Computed values

r2SCAN+SOC run on rhombohedral Ga3 Hf2 W1 (R-3m), lattice parameters set to Hf2WAl3 values finished: density of states within about 0.2 eV of the Fermi level = 0.471 states/eV per atom
HSEsol run on PdNi2Ga (P4/mmm), +0.8% biaxial strain in the (110) plane finished: density of states within about 0.2 eV of the Fermi level = 0.242 states/eV per atom, spin polarisation near the Fermi level = -8.16 %, largest spin moment on one atom = 0.707 μB, energy relative to the unstrained cell = 0.256 meV/atom, mean in-plane stress, positive in tension = 3.988 GPa
vdW-DF-cx run on tetragonal Al1 Ca1 Zn1 (P4/nmm) finished: density of states within about 0.2 eV of the Fermi level = 0.498 states/eV per atom
r2SCAN run on rhombohedral Co3 Fe5 (R32) finished: density of states within about 0.2 eV of the Fermi level = 0.340 states/eV per atom, spin polarisation near the Fermi level = -26.39 %, largest spin moment on one atom = 2.897 μB
MS2 run on tetragonal Fe1 V5 (P4/mmm) finished: density of states within about 0.2 eV of the Fermi level = 0.984 states/eV per atom
HSE12 run on cubic Cu1 In4 Ni3 (Im-3m) finished: density of states within about 0.2 eV of the Fermi level = 0.203 states/eV per atom
LDA run on tetragonal Al1 Ta8 (I4/mmm), (001) biaxial strain, ε_∥ = +1%, ε_⊥ = 0 finished: density of states within about 0.2 eV of the Fermi level = 1.091 states/eV per atom
r2SCAN run on cubic Au1 In2 (Fm-3m), (110) biaxial strain, ε_∥ = +1%, ε_⊥ = 0 finished: density of states within about 0.2 eV of the Fermi level = 0.338 states/eV per atom, mean Fermi velocity = 12.01 10⁵ m/s, energy relative to the unstrained cell = 1.857 meV/atom, mean in-plane stress, positive in tension = 1.329 GPa
HSE06 run on SnGe (F-43m) finished: density of states within about 0.2 eV of the Fermi level = 0.006 states/eV per atom
LDA run on orthorhombic Ge5 Sn1 (Imm2), +1.5% (010) biaxial strain finished: density of states within about 0.2 eV of the Fermi level = 0.026 states/eV per atom, energy relative to the unstrained cell = 4.913 meV/atom, mean in-plane stress, positive in tension = 2.143 GPa
r2SCAN+rVV10 run on Ag2InGa (P4/mmm), on the lattice of Mg2InGa finished: density of states within about 0.2 eV of the Fermi level = 0.378 states/eV per atom
optB86b-vdW run on hexagonal Ga1 Mn1 O3 (P63/mmc) finished: density of states within about 0.2 eV of the Fermi level = 0.259 states/eV per atom, spin polarisation near the Fermi level = 100 %, largest spin moment on one atom = 3.752 μB
PBEsol run on tetragonal In1 Ti2 W1 (P4/mmm) finished: density of states within about 0.2 eV of the Fermi level = 0.663 states/eV per atom, mean Fermi velocity = 3.368 10⁵ m/s, shear modulus (Hill average) = 71.39 GPa, Young's modulus (Hill average) = 184.2 GPa, elastic constant C11 = 247.6 GPa, elastic constant C12 = 112.5 GPa
HSE12 run on hexagonal Pd2Ge (P-62m), +5.4% shear strain between [0001] and [11-20] finished: density of states within about 0.2 eV of the Fermi level = 0.174 states/eV per atom, energy relative to the unstrained cell = 12.71 meV/atom, shear stress = 5.047 GPa
PBEsol run on rhombohedral Hf3 W2 (R-3m) finished: density of states within about 0.2 eV of the Fermi level = 0.884 states/eV per atom, shear modulus (Hill average) = 75.57 GPa, Young's modulus (Hill average) = 195.8 GPa, elastic constant C11 = 278.3 GPa, elastic constant C12 = 129.9 GPa, elastic constant C13 = 85.71 GPa
PBEsol run on hexagonal Si1 Zn3 (P63/mmc) finished: density of states within about 0.2 eV of the Fermi level = 0.364 states/eV per atom
r2SCAN-L run on tetragonal B1 Ni1 Rh2 Y1 (P4/mmm), uniaxial strain ∥ [100]: -1% finished: density of states within about 0.2 eV of the Fermi level = 0.071 states/eV per atom, energy relative to the unstrained cell = 1.224 meV/atom, uniaxial stress, positive in tension = -2.810 GPa
vdW-DF-cx run on Ni3Sn (P63/mmc), +1.2% uniaxial strain along [1-100] finished: density of states within about 0.2 eV of the Fermi level = 0.591 states/eV per atom
r2SCAN+SOC run on L12 Fe3Ga (Pm-3m), (001) biaxial strain, ε_∥ = +2%, ε_⊥ = 0 finished: density of states within about 0.2 eV of the Fermi level = 0.485 states/eV per atom, largest spin moment on one atom = 2.613 μB, largest orbital moment on one atom, in size = 0.052 μB [experiment: unstrained Fe3Ga (Fm-3m): ordered moment = 1.7 μB (for Fe)]
HSE06 run on MgAgBi (P4/nmm) finished: density of states within about 0.2 eV of the Fermi level = 0.132 states/eV per atom, shear modulus (Hill average) = 12.22 GPa, Young's modulus (Hill average) = 34.01 GPa, elastic constant C11 = 88.18 GPa, elastic constant C12 = 19.42 GPa, elastic constant C13 = 45.68 GPa
HISS run on Sn2TiSe4Te2 (C2/m) finished: density of states within about 0.2 eV of the Fermi level = 0.246 states/eV per atom
r2SCAN run on tetragonal As1 Pd5 Tl1 (P4/mmm), lattice parameters set to CdPd5As values finished: density of states within about 0.2 eV of the Fermi level = 0.152 states/eV per atom
PBEsol run on alpha′-Ag3In, under +1.12% shear between [001] and [110] finished: density of states within about 0.2 eV of the Fermi level = 0.295 states/eV per atom, mean Fermi velocity = 12.21 10⁵ m/s, energy relative to the unstrained cell = -0.008 meV/atom, shear stress = 0.170 GPa
PBEsol run on Mo4Ag (I4/m) (remark: doubtful: the average over energy may be far from the value at the Fermi level itself, and can even change the other way) finished: density of states within about 0.2 eV of the Fermi level = 0.920 states/eV per atom